Computed values

Mg₂CdZn₂Se₅ in I4̄m2 by GGA-PBEsol -> computed band gap Eg 1.5 eV
Sc2SnTe in I-42d by revM06 -> computed direct band gap 2.168 eV
Zn₂VSe₄ in I4̄ by MGGAC -> density of states within about 0.2 eV of the Fermi energy 0.186 states/eV per atom, spin polarization around the Fermi energy 100 %, largest single-site spin moment (m_max) 1.228 Bohr magnetons
CoNi3Ge2 in P4mm by PET-OMat-S (machine-learned potential) -> B0 168 GPa
YRu₂Zn₃ in P6/mmm by rev-vdW-DF2 (remark: doubtful: it includes the strain energy of another functional's geometry) -> formation energy -0.2 eV atom⁻¹
KGeP in P6₃mc by GW (G0W0@HSE06) -> computed band gap Eg 1.7 eV
Fe₂P₂O₇ in P2₁/c by PET-OMat-S (machine-learned potential) -> volume per atom 12 A^3/atom; vs measured: volume = 10.37 Å³/atom (296 K, diffraction)
Mo₃C₂ in Cmcm by r2SCAN meta-GGA -> volume per atom 11 A^3/atom
Cd₃STe₂ in Imm2, -2% biaxial strain parallel to (001) by SOGGA -> strain energy 3.571 meV/atom, mean in-plane stress (negative in compression) -0.884 GPa
o-Zr₃N₄ by MACE-MPA-0 (machine-learned potential) -> B0 184 GPa; vs measured: Zr3N4 (cubic (c-Zr3N4), I-43d): bulk modulus = 219 GPa
CuFe₃Ni₃ in R3m by mBEEF -> density of states within about 0.2 eV of the Fermi energy 0.763 states/eV per atom, spin polarization around the Fermi energy -63.79 %, largest single-site spin moment (m_max) 2.765 Bohr magnetons
LaY₂RhPd₂Al₃ in Amm2 by GGA-PBEsol -> formation energy -0.8 eV atom⁻¹
Ni₂CuSe₆ in C2/m, ε_[010] = -2%, uniaxial by GGA-PBEsol -> volume per atom 17 A^3/atom
MgNiGaO₄ in Imma, +1% biaxial strain in (100), no Poisson relaxation by r2SCAN meta-GGA -> density of states within about 0.4 eV of the Fermi energy 0.140 states/eV per atom, spin polarization around the Fermi energy 99.36 %, largest single-site spin moment (m_max) 0.917 Bohr magnetons, strain energy 2.531 meV/atom, mean in-plane stress (negative in compression) 4.466 GPa
TaPd₂ in Immm by vdW-DF3-opt1 -> volume per atom 15 A^3/atom; vs measured: volume = 15.36 Å³/atom (diffraction)
BiGaCl₆ in R3̄ by PET-OMat-S+D3(BJ) (machine-learned potential) -> formation energy -1.3 eV atom⁻¹
cubic perovskite BaSiO₃ by r2SCAN meta-GGA -> volume per atom 11 A^3/atom
Ti₂PtAl₃ in R3̄m by MACE-MPA-0 (machine-learned potential) -> second-order elastic constant C44 91.50 GPa, Voigt-Reuss-Hill Poisson ratio ν_VRH 0.267, longitudinal wave speed cL in a polycrystal 6.351 km/s, shear sound speed (polycrystalline) 3.581 km/s, ΘD (elastic) 475.2 K
Pb₂BiTaO₆ in Pmm2 by GGA-PBEsol -> volume per atom 17 A^3/atom
Al₄CO₄ in Cmc2₁, ε_[001] = +1%, uniaxial by r2SCAN+D4 -> electron effective mass 0.40 m_0
CrRuFeAl in F4̄3m by TM -> R(589 nm) 68.21 %, index of refraction at 589 nm 5.714, k (589 nm) 5.178, index of refraction at 193 nm 1.018, k (193 nm) 1.977
C₂₆H₁₂Se₈ in P1̄, same cell size and shape as C₂₆H₁₂S₈ by HSE06+D3(BJ) -> computed direct band gap 2.009 eV
Y₂GaAlN₄ in C2/m, same cell size and shape as Y₂ScAlN₄ by GGA-PBEsol -> computed band gap Eg 1.1 eV
Si₂CGe in Cmm2, ε_[001] = +1%, uniaxial by r2SCAN meta-GGA -> unit-cell edge length a 6.981 Å, unit-cell parameter b 14.01 Å, unit cell dimension c 4.948 Å, theoretical density 3.866 g/cc, mean NN distance 2.063 Å, shortest C–X distance (X in the first shell) 1.935 Å